Calculated properties

[r²SCAN] orthorhombic Co2RhNi3Mg6 (#71), ε_biax = +2% in the (001) plane: atomic volume = 14.1 Å³ per atom
[revPBE0] rhombohedral KNa2Au3Sb2 (#166): atomic volume = 27.9 Å³ per atom
[CHGNet 0.3.0 (machine-learned potential)] MnRh (Pm-3m), +2.4% biaxial strain in the (110) plane: atomic volume = 14.2 Å³ per atom; vs measured: unstrained MnRh (Pm-3m): volume 14.10 Å³/atom (diffraction)
[r²SCAN] Rb4Br2IClF4 (Amm2): atomic volume = 27.3 Å³ per atom
[GGA-PBEsol] AlAs, ε_biax = -1.5% in the (001) plane: atomic volume = 22.6 Å³ per atom; vs measured: unstrained AlAs (F-43m): volume 22.67 Å³/atom (diffraction)
[r²SCAN] monoclinic Na2MoO2S2 (#15): atomic volume = 21.0 Å³ per atom
[WC] tetragonal Cs4TlF5 (#79): atomic volume = 25.4 Å³ per atom
[r2SCAN+SOC] triclinic W8NbMo (#2): atomic volume = 16.1 Å³ per atom
[PET-MAD-S 1.6 (machine-learned potential)] orthorhombic Fr2LuAgI3Br3 (#42): atomic volume = 39.5 Å³ per atom
[PET-OMat-S (machine-learned potential)] Ti5Nb (Cmmm): atomic volume = 17.4 Å³ per atom
[SevenNet-l3i5 (machine-learned potential)] monoclinic ordered Bi2AsSe1.5S0.5 (#8): atomic volume = 29.2 Å³ per atom
[GGA-PBEsol] monoclinic ZnGaSbS (#8): atomic volume = 24.0 Å³ per atom